crystal & space group & case & lab value & theory & volume [Å³ per atom] \\
\hline
trigonal Ca3Cu2Zn2P4 & P-3m1, #164 & -4.5% uniaxial strain along [0001] & unstrained Ca3Cu2Zn2P4 (P-3m1): volume = 18.71 Å³/atom (diffraction) & r2SCAN & 18.1 \\
cubic SrPbAlTaO6 & F-43m, #216 & - & - & SevenNet-l3i5 (machine-learned potential) & 12.3 \\
trigonal BaAu2AgZn2 & P-3m1, #164 & - & - & WC & 21.5 \\
tetragonal Lu2SiGeS2 & P-4m2, #115 & - & - & SG4 & 18.6 \\
Ti3Te & Pm-3m & - & - & PBEsol & 17.0 \\
CuPtSn8 & C222 & - & - & HSE06 & 23.8 \\
MgCd3 & Pm-3m & - & MgCd3 (P63/mmc): volume = 21.22 Å³/atom (diffraction) & PBEsol & 20.6 \\
CdInSbS & R3m & - & - & r2SCAN0 & 29.9 \\